First-principles data

We ran PET-OMAD-S (machine-learned potential) on SnOS [P213] and found that its B0 is 106 GPa. We ran DFT-PBE on antifluorite Li2S [Fm-3m] (at 5 GPa) and found that its B0 is 59 GPa. In experiments on Li2S (Fm-3m) at ambient pressure, the bulk modulus is 41 GPa. We ran DFT-r2SCAN on trigonal C2 Nb1 Ta2 V1 [P3m1] and found that its B0 is 249 GPa. When 3C-carborundum [F-43m] (under 8 GPa) is calculated with DFT-PBEsol, the B0 is 252 GPa. In the lab, SiC (β (cubic), F-43m) at ambient pressure shows a bulk modulus of 224 GPa. We ran DFT-PBEsol on Mo [Im-3m] and found that its B0 is 280 GPa. In the lab, it shows a bulk modulus of 261 GPa (293 K). We ran DFT-PBEsol on cubic Li8 O1 Se3 [Pm-3m] and found that its B0 is 41 GPa. We ran DFT-PBEsol on hcp Li [P63/mmc] and found that its B0 is 14 GPa. Experiment gives Li (phase not stated) a bulk modulus of 12 GPa (single crystal, 195 K, single-crystal elastic constants). When Heusler ScPd2Sn [Fm-3m] is calculated with PET-OMAD-S (machine-learned potential), the B0 is 128 GPa. When orthorhombic Al3 Mg5 [Amm2] is calculated with PET-OMAD-S (machine-learned potential), the B0 is 47 GPa. When tetragonal Al1 Cu1 Ti2 [P4/mmm] is calculated with DFT-PBEsol, the B0 is 131 GPa. When tetragonal In1 K1 Te2 [I4/mcm] is calculated with DFT-PBEsol, the B0 is 19 GPa. When tetragonal B1 P1 Se4 [I-4] is calculated with DFT-PBEsol, the B0 is 30 GPa. When A15 Ta3Au is calculated with DFT-PBEsol, the B0 is 221 GPa. We ran PET-OMAD-S (machine-learned potential) on wurtzite gallium(III) antimonide and found that its B0 is 48 GPa. In the lab, GaSb (F-43m) shows a bulk modulus of 56.4 GPa (single crystal, 298 K, from single-crystal elastic constants). When zinc blende ZnS [F-43m] is calculated with DFT-PBEsol, the B0 is 81 GPa. Experiment gives it a bulk modulus of 75 GPa (zincblende). We ran DFT-PBEsol on tetragonal Au1 In1 Sb1 [P4/nmm] and found that its B0 is 79 GPa. When zinc-blende CdSe [F-43m] (+1.6% biaxial strain in the (001) plane) is calculated with DFT-PBEsol, the B0 is 50 GPa. In experiments on unstrained CdSe (wurtzite, P63mc), the bulk modulus is 53 GPa. When tetragonal C1 N2 Nb1 Zr2 [I4mm] is calculated with DFT-PBEsol, the B0 is 274 GPa. When tetragonal Ge3 Hf4 S4 Si1 [I-42m] is calculated with DFT-PBEsol, the B0 is 142 GPa. When Ca2PCl [R-3m] is calculated with PET-OMat-S (machine-learned potential), the B0 is 34 GPa. When tetragonal Nb1 O8 Rb3 [I-42m] is calculated with DFT-PBEsol, the B0 is 32 GPa. When BeZnS2 [P-4m2] (-0.5% uniaxial strain along [100]) is calculated with DFT-PBEsol, the B0 is 89 GPa. We ran DFT-PBE on w-BN [P63mc] and found that its B0 is 371 GPa. Experiment gives it a bulk modulus of 375 GPa (wurtzite). We ran DFT-PBE on zinc-blende BP [F-43m] and found that its B0 is 162 GPa. Experimentally, it has a bulk modulus of 174 GPa (diamond-like). When Ca4SeO3 [Pm-3m] is calculated with DFT-PBEsol, the B0 is 82 GPa. When cubic C4 Ta3 Ti1 [Pm-3m] is calculated with PET-OMAD-S (machine-learned potential), the B0 is 290 GPa. We ran PET-OMAD-S (machine-learned potential) on tetragonal Al1 Ga2 N3 [I-4m2] and found that its B0 is 185 GPa. We ran DFT-r2SCAN on tetragonal Al1 Co2 Ta1 [P4/mmm] and found that its B0 is 219 GPa. We ran DFT (LDA) on tetragonal Ir1 Rh1 [P4/mmm] and found that its B0 is 365 GPa. When wurtzite magnesium selenide [P63mc] is calculated with DFT-PBEsol, the B0 is 48 GPa. In the lab, MgSe (Fm-3m) shows a bulk modulus of 62.8 GPa (powder, energy-dispersive X-ray diffraction under pressure). We ran DFT-PBEsol on cubic I4 Li1 Na3 [Pm-3m] and found that its B0 is 18 GPa. We ran DFT-PBEsol on trigonal B1 Ga1 N1 P1 [P3m1] (+2.4% (0001) biaxial strain) and found that its B0 is 140 GPa.